We ran optB86b-vdW on a neutral Sn interstitial in HfSn3S8 (Cm) (24-atom cell, from the pure elements) (remark: doubtful: it includes the strain energy of another functional's geometry) and found that its E_f is -0.13 eV.

We ran DFT (PBEsol) on the (100) face of NiZnAl4 (I422, no. 97) (d_slab = 9.1 Å) and found that its γ_surf is 1.29 J/m^2.

Measurements on bulk PdSe2 (layered pentagonal, Pbca) find a band gap of 0.5 eV (optical transmission and reflection). We ran r2SCAN meta-GGA on the (100) face of PdSe2 (palladium diselenide) (Pa-3, no. 205) (d_slab = 9.5 Å) and found that its computed band gap Eg is 0.00 eV.

When substitutional zinc on the indium site (site 2 of 2) in In2AlGaO6 (R3, no. 146) (doped with 25% zinc) is calculated with DFT-LDA (remark: doubtful: the moment doesn't fit the electron count, so bands are partly filled on this k-mesh), the M_tot per cell is 0.814 μB and the maximum site-projected spin moment is 0.068 μB.